AcPdBi2 (P4/nmm) by DFT-r2SCAN → computed band-gap energy 0.00 eV
Ge, doped with 10^20 cm⁻³ Ga, grown at 800 °C by VASP (PBEsol with hybrid band edges) → log₁₀(p/cm⁻³) 20.00, log10 of the compensating charge concentration in cm⁻³ 12.85, log₁₀ solid solubility (cm⁻³) 20.58, chemical potential excess over saturation -0.380 eV
orthorhombic Rb2Li3InS4 (Pmc21, #26) by DFT-r2SCAN → magnetic moment 0.00 Bohr magnetons per atom
rhombohedral BaBe2O3 (R3, #146) by r2SCAN+rVV10 → magnetic moment 0.00 Bohr magnetons per atom
LaPt3B (P4mm) by DFT-r2SCAN → formation energy per atom -0.98 eV per atom
hexagonal ThOI2 (P63/mmc, #194) by r2SCAN+rVV10 → computed minimum direct energy gap 1.83 eV
SnS (dopant: Na, doping density: 10^18.6/cm³, growth: 300 °C at anion share 1) by HSE (33% exact exchange) defect energies in mass action (remark: an upper limit) → log10 of the compensating charge concentration in cm⁻³ 12
Pt(111) (ε = +2%, T = 270 °C, p = 10000 Pa) by RPBE → minimum exchange energy with the second layer 0.00 eV, activation energy for OH + H 0.30 eV
AlN: AlN with 1 C, 1 Si and 2 H added, and 1 Al and 1 N removed, structure cc6be1 by DFT-r2SCAN → energy difference ΔE with respect to the starting configuration -1.16 eV
rhombohedral NaInSe2 (R-3m, #166) by DFT-r2SCAN → magnetic moment 0.00 Bohr magnetons per atom
(100) orthorhombic Zr2Ga3 surface (Fdd2, #43) by DFT-r2SCAN → work function 3.87 eV
30 µm, 2 × 10¹⁵ cm⁻³ doped 4H-GaN epilayer by Band-to-band tunnelling model with HSE06 gap and PBE momentum matrix elements → log₁₀ J_tun at breakdown -17.9 A/cm²
triclinic Re3Se4Cl (P-1, #2) by r2SCAN+rVV10 → formation energy per atom -0.57 eV per atom
beryllium-doped BP with a dopant concentration of 10^18.5 cm⁻³, annealed at 600 °C after growth at 1000 °C, an anion share of 0 and a hydrogen partial pressure of 10^−1 bar by VASP (PBEsol) (remark: an upper limit) → log10 of the compensating charge concentration in cm⁻³ 12
orthorhombic NaCa5TaO8 (Immm, #71) by DFT-r2SCAN → ρ 4.15 g/cm3, energy above the convex hull of competing phases 6 meV per atom, E_coh per atom 5.95 eV per atom
TDMAT at 150 °C by our DFT code (PBE-D3) → reaction energy on oxide -0.97 eV, log₁₀ S (selectivity for oxide) 3.97, log10(coated area/total area) for the slower surface -2.27
tetragonal Ti2Pt2In (P4/mbm, #127) by DFT-r2SCAN → ρ 11.67 g/cm3, energy above the convex hull of competing phases 14 meV per atom, E_coh per atom 5.48 eV per atom, density of states at the Fermi energy 0.64 per eV per atom
tetragonal BaLuPt (P4/nmm, #129) by r2SCAN+rVV10 → computed band-gap energy 0.00 eV
triclinic Mg7(HPO4)4(PO4)2 (P-1, #2) by DFT-r2SCAN → mean atomic volume 10.2 A^3/atom [experimental value: volume = 10.16 Å³/atom (296 K, diffraction)]
hexagonal Ba5Al4SnO13 (P63/mmc, #194) by DFT-r2SCAN → formation energy per atom -3.01 eV per atom
(100) tetragonal Th3Si2 surface (P4/mbm, #127) by DFT-r2SCAN → surface energy 1.52 J m-2
orthorhombic YAlSi (Cmcm, #63) by DFT-r2SCAN → mean atomic volume 19.6 A^3/atom [experimental value: volume = 19.57 Å³/atom (diffraction)]
tetragonal K2HgCl2F2 (I4/mmm, #139) by r2SCAN, averaged at 300 K → average effective mass of holes 2.61 mₑ
(10-11) hexagonal La5Pb3Se surface (P63/mcm, #193) by DFT-PBE → surface energy 0.82 J m-2
rhombohedral NbBS (R-3m, #166) by DFT-r2SCAN → magnetic moment 0.00 Bohr magnetons per atom
K2Hg(SeO3)2 (R-3m) by DFT-r2SCAN → magnetic moment 0.00 Bohr magnetons per atom
4-fold vacancy next to two Ti atoms in ZrO2 (Δμ(O) = −2.45 eV) by DFT-HSE06 → thermal trap depth of the first electron 1.95 eV, first-electron relaxation energy 1.18 eV
orthorhombic La4C2Cl5 (Immm, #71) by r2SCAN+rVV10 → mean atomic volume 24.5 A^3/atom
Si: silicon with 2 O and 1 S added, and 1 Si removed, in charge state +2, structure eaeafd by our DFT code (PBEsol) → energy difference ΔE with respect to the starting configuration -1.29 eV
hexagonal LiSrPt (P63/mmc, #194) by DFT-PBE → computed band-gap energy 0.00 eV
rhombohedral YSI (R-3m, #166) by HSE06+D3 → formation energy per atom -2.07 eV per atom
monoclinic Pb2CdTeO6 (P21/c, #14) by DFT-r2SCAN → magnetic moment 0.00 Bohr magnetons per atom